DFT results

crystal	experiment	functional	remark	calculated optical energy gap from BSE on top of G0W0 [eV]	lowest direct excitonic transition energy from G₀W₀ and the Bethe–Salpeter equation [eV]
ilmenite-type O3SnZn	optical gap = 3.7 eV (at an unstated temperature, by optical absorption)	G0W0 with the Wannier-Mott model (from r2SCAN)	with the binding by the Wannier-Mott model	3.57	3.67